PBEsol run on PtGe (space group P-3m1), on the lattice of SnGe finished: density of states within about 0.2 eV of the Fermi level = 0.494 states/eV per atom
r2SCAN run on Ti2Ru3RhAl2 (space group #123), biaxial ε_∥ = -2%, (001) plane finished: density of states within about 0.2 eV of the Fermi level = 0.286 states/eV per atom, mean in-plane stress, positive in tension = -9.698 GPa
AM05 run on TiMoGe2Si2 (space group #22) finished: density of states within about 0.2 eV of the Fermi level = 0.445 states/eV per atom
PW91 run on Heusler MnRu2Ge (remark: not the ground state) finished: density of states within about 0.2 eV of the Fermi level = 0.615 states/eV per atom, mean Fermi velocity = 2.980 10⁵ m/s, spin polarisation near the Fermi level = 93.60 %, largest spin moment on one atom = 2.861 μB [measured: ordered moment 3.8 μB (for Mn, neutron diffraction)]
r²SCAN+rVV10 run on ordered CdS0.25Se0.25Te0.5 (space group #25) (remark: doubtful) finished: density of states within about 0.2 eV of the Fermi level = 0.116 states/eV per atom
LAK run on Ti4C3N (space group #166), biaxial ε_∥ = -3%, (0001) plane finished: density of states within about 0.2 eV of the Fermi level = 0.205 states/eV per atom
rev-vdW-DF2 run on PbSi3C (space group C2/m), at 8 GPa finished: density of states within about 0.2 eV of the Fermi level = 0.223 states/eV per atom
PBE run on CeO (space group Fm-3m) (remark: doubtful) finished: density of states within about 0.2 eV of the Fermi level = 1.256 states/eV per atom
PBE run on W3GeSi5 (space group Imm2) (remark: doubtful) finished: density of states within about 0.2 eV of the Fermi level = 0.111 states/eV per atom
r2SCAN run on MgIn (space group #221) finished: density of states within about 0.2 eV of the Fermi level = 0.380 states/eV per atom, mean Fermi velocity = 14.49 10⁵ m/s
LDA (VWN) run on Al3Sn (space group #194), with the lattice vectors of Ti3Sn finished: density of states within about 0.2 eV of the Fermi level = 0.443 states/eV per atom
PW91 run on Fe6GaBi (space group #187), (0001)-layered antiferromagnetic order finished: density of states within about 0.2 eV of the Fermi level = 1.135 states/eV per atom, spin polarisation near the Fermi level = 3.81 %, largest spin moment on one atom = 1.936 μB
PBE run on MnMoGe2 (space group #4) finished: density of states within about 0.2 eV of the Fermi level = 0.579 states/eV per atom, spin polarisation near the Fermi level = 1.53 %, largest spin moment on one atom = 2.632 μB
PW91 run on Nb2CO2, sheet, -2% biaxial strain in its plane finished: density of states within about 0.2 eV of the Fermi level = 0.210 states/eV per atom
PBE+D3 run on ordered GaP0.5Sb0.5 (space group #156), biaxial ε_∥ = +2%, (0001) plane finished: density of states within about 0.2 eV of the Fermi level = 0.062 states/eV per atom
r2SCAN run on TiCrC2 (space group R-3m), -1.6% biaxial strain in the (11-20) plane finished: density of states within about 0.2 eV of the Fermi level = 0.450 states/eV per atom, mean Fermi velocity = 3.135 10⁵ m/s
rev-vdW-DF2 run on PtS (platinum monosulfide), two-dimensional crystal finished: density of states within about 0.2 eV of the Fermi level = 0.555 states/eV per atom
PBE run on WFeCo3Cu3 (space group #115) finished: density of states within about 0.2 eV of the Fermi level = 0.958 states/eV per atom, spin polarisation near the Fermi level = -34.74 %, largest spin moment on one atom = 2.753 μB
r2SCAN run on HfWN2 (space group #187) finished: density of states within about 0.2 eV of the Fermi level = 0.136 states/eV per atom
PBE run on MoAs (molybdenum monoarsenide) (space group #109), biaxial ε_∥ = +1%, (001) plane finished: density of states within about 0.2 eV of the Fermi level = 0.693 states/eV per atom, mean Fermi velocity = 3.527 10⁵ m/s
PBEsol run on Fe6GaSn (space group #187), pressure: 7.5 GPa finished: density of states within about 0.2 eV of the Fermi level = 0.565 states/eV per atom, spin polarisation near the Fermi level = -29.65 %, largest spin moment on one atom = 2.185 μB
r²SCAN+rVV10 run on Lu4IrAuAg2 (space group #166), [0001] axis strained uniaxially by -1.2% finished: density of states within about 0.2 eV of the Fermi level = 0.529 states/eV per atom
PBE run on Ni4AuCuSn2 (space group R-3m), +4.5% biaxial strain in the (0001) plane, other dimensions held finished: density of states within about 0.2 eV of the Fermi level = 0.664 states/eV per atom, energy relative to the unstrained cell = 54.80 meV/atom, mean in-plane stress, positive in tension = 11.69 GPa
revPBE run on W (space group Fm-3m) finished: density of states within about 0.2 eV of the Fermi level = 1.298 states/eV per atom, mean Fermi velocity = 4.641 10⁵ m/s
PBEsol run on SrYCo4C4 (space group #22), with the lattice vectors of SrYIr4C4 finished: density of states within about 0.2 eV of the Fermi level = 0.831 states/eV per atom
rSCAN run on Ag (elemental silver) (space group #166) finished: density of states within about 0.2 eV of the Fermi level = 0.265 states/eV per atom, mean Fermi velocity = 13.98 10⁵ m/s
PBE run on kesterite CNTS, biaxial ε_∥ = -2.25%, (001) plane finished: density of states within about 0.2 eV of the Fermi level = 0.636 states/eV per atom, spin polarisation near the Fermi level = -18.18 %, largest spin moment on one atom = 0.444 μB
PBE run on AuAg2In (space group P-6m2) finished: density of states within about 0.2 eV of the Fermi level = 0.266 states/eV per atom
LDA run on L12 TiPt3 (remark: doubtful: the k-mesh, or the interpolation on it, may be too coarse) finished: density of states within about 0.2 eV of the Fermi level = 0.364 states/eV per atom
PBE run on TiS (titanium(II) sulfide) (space group #166) finished: density of states within about 0.2 eV of the Fermi level = 0.796 states/eV per atom
revPBE run on Fe2Ni (space group #164), biaxial ε_∥ = +1.5%, (10-10) plane finished: density of states within about 0.2 eV of the Fermi level = 1.173 states/eV per atom, mean Fermi velocity = 2.730 10⁵ m/s, spin polarisation near the Fermi level = -60.30 %, largest spin moment on one atom = 2.530 μB
PBEsol run on AuCu3-type YSn3 (space group #221), [111] axis strained uniaxially by -1.2% (remark: doubtful) finished: density of states within about 0.2 eV of the Fermi level = 0.484 states/eV per atom